Simulation summary

At the LDA level, InLiO [P4/mmm, tetragonal] shows a formation energy of -1.36 eV/atom.
According to rSCAN, CoGe2Ni3Si2 [Pm, monoclinic] (remark: doubtful: it includes the strain energy of another functional's geometry) has a formation energy of -0.33 eV/atom.
According to MACE-MPA-0 (machine-learned potential), α-ferrous sulfate ([100] axis strained uniaxially by -1.2%) has a strain energy per atom of 0.487 meV atom⁻¹ and a longitudinal stress in uniaxial tension (+) or compression (−) of -1.046 GPa.
According to PBEsol, AgNi [R-3m, rhombohedral] (remark: doubtful: it includes the strain energy of another functional's geometry) has a formation energy of 0.30 eV/atom.
According to PBE, Mo2N3V [P-6m2, hexagonal] has an average DOS within approximately ±0.4 eV of the Fermi level of 0.490 states/eV per atom.
According to PBE0@PBE, hexagonal GST ([1-100] axis strained uniaxially by +1%) has a theoretical band gap Eg of 0.94 eV. When unstrained Ge2Sb2Te5 (hexagonal, P-3m1) is measured, the optical gap is 0.5 eV.
According to PBE, Na4SnO4 [P-1] (+1% uniaxial strain along [001]) has a V/N of 15.6 Å^3/atom. Measurements on unstrained Na4SnO4 (P-1) find a volume of 15.05 Å³/atom (293 K, diffraction).
According to PET-OMAD-S (machine-learned potential), SiMo4Ge7 [Pm] has a V/N of 15.3 Å^3/atom.
At the AM05 level, AuCuZn2Si2 [F222] (remark: doubtful: it includes the strain energy of another functional's geometry) shows a formation energy of 0.07 eV/atom.
At the revPBE level, a 2D sheet of CIY (ε_biax = -1.2% in plane) shows a WF of 4.23 eV.
At the PBEsol level, AlRu [Pm-3m] (on the lattice of HfRu) shows a B0 of 66 GPa.
At the AM05 level, HfV [P-6m2, hexagonal] shows a magnetic moment per atom of 0.55 μB/atom.
At the PET-OMAD-S (machine-learned potential) level, AlC2Ta3 MAX phase (biaxially strained by -1.5% in the (0001) plane) shows a V/N of 12.8 Å^3/atom. As measured, unstrained AlC2Ta3 (P63/mmc) has a volume of 13.32 Å³/atom (293 K, diffraction).
According to SCAN, ScYAl2N4 [P4/mmm] has a V/N of 11.1 Å^3/atom.
According to r²SCAN, ZrHf3Si4 [Cmc21] (Cmc21 order with 40% unlike pairs) has a V/N of 17.1 Å^3/atom.
According to PET-OMAD-S (machine-learned potential), Cd2S2SeZn [Imm2, orthorhombic] (biaxially strained by -1.6% in the (010) plane) has a V/N of 23.5 Å^3/atom.
According to PBEsol, Ta2Si (ditantalum silicide) [I4/mcm, tetragonal] has an average DOS within approximately ±0.2 eV of the Fermi level of 0.557 states/eV per atom.
At the PBE level, ZrC (zirconium carbide) [Fm-3m, cubic] (cell parameters taken from TaC) shows an average DOS within approximately ±0.2 eV of the Fermi level of 0.136 states/eV per atom.
At the HSE06 level, S2SeSn4Te [Pm, monoclinic] shows a theoretical direct gap Eg,dir of 1.131 eV.
According to r²SCAN, WP2 [C2/m] has a V/N of 14.7 Å^3/atom. Measurements on it find a volume of 14.60 Å³/atom (diffraction).
At the LDA level, CrTe4V [P2/m, monoclinic] (+5.4% [010]/[001] shear strain) shows a magnetic moment per atom of 0.57 μB/atom.
At the SevenNet-l3i5 (machine-learned potential) level, CdMgO6Sn2 [R3, rhombohedral] shows a lowest optical-branch frequency at the BZ center (negative for an imaginary mode) of 110.0 cm⁻¹.
At the PBE level, AlMo4S8 [F-43m, cubic] (biaxially strained by -0.75% in the (001) plane) (remark: doubtful: the average over energy may be far from the value at the Fermi level itself, and can even change the other way) shows an average DOS within approximately ±0.4 eV of the Fermi level of 0.370 states/eV per atom.
According to MACE-MPA-0+D3(BJ) (machine-learned potential), CGe2O6 [C2, monoclinic] has a Voigt–Reuss–Hill shear modulus of 40.64 GPa, an isotropic Young's modulus in the Voigt–Reuss–Hill (VRH) scheme of 104.5 GPa, a Poisson's ratio (Voigt–Reuss–Hill average) of 0.285, a polycrystalline longitudinal elastic wave velocity vl of 5.752 km/s, a speed of sound (shear waves, polycrystal) of 3.153 km/s and an elastic-constant Debye temperature TD of 464.6 K.